We ran DFT (r2SCAN) on TiGeO4 (space group I-4m2, No. 119) (m/n superlattice, m = 1, n = 1) and found that its theoretical band gap is 2.83 eV.

When SrLaGe4 (space group P6/mmm, No. 191) (m/n superlattice, m = 2, n = 2) is calculated with PET-OMAD-S (machine-learned potential), the volume is 24.1 Å³ per atom.

When stannite Cu2MnSnS4 (space group I-42m) is calculated with rSCAN, the density of states within about 0.4 eV of the Fermi level is 0.080 states/eV per atom, the spin polarisation near the Fermi level is 9.75 % and the largest spin moment on one atom is 4.291 μB. In the lab, it shows an ordered moment of 4.28 μB (for Mn, at 2 K, by neutron diffraction, on a single crystal).

We ran SevenNet-0 (machine-learned potential) on InB2P2As (space group I-4m2) and found that its volume is 16.2 Å³ per atom.

When Zr2CSe MAX phase (space group P63/mmc) is calculated with DFT (r2SCAN), the density of states within about 0.4 eV of the Fermi level is 0.231 states/eV per atom.

We ran DFT (LDA) on a two-dimensional (2D) nanosheet of MoSeTe (bilayer, 180° twist, Se on top of Te) (remark: doubtful) and found that its electron affinity is 3.65 eV.

We ran DFT-PBEsol on In2GaP3 (space group P3m1) and found that its hole mass (harmonic mean over directions) is 0.141 m_e.

When fcc Ni is calculated with rSCAN, the density of states within about 0.4 eV of the Fermi level is 1.256 states/eV per atom, the spin polarisation near the Fermi level is -76.29 %, the largest spin moment on one atom is 0.743 μB, the Drude plasma energy (mean over directions) is 7.573 eV and the resistivity times mean free path, ρλ (mean over directions) is 4.540 10⁻¹⁶ Ω m². Experiment gives it an ordered moment of 0.62 μB (for Ni, neutron scattering) and a plasma energy of 4.88 eV (Drude fit by eye to infrared optical constants). Experiment gives Ni (Fm-3m) a product of resistivity and mean free path of 18.3 10⁻¹⁶ Ω m² (film, 295 K, by Fuchs' model, Fuchs-Sondheimer fit of resistivity against thickness).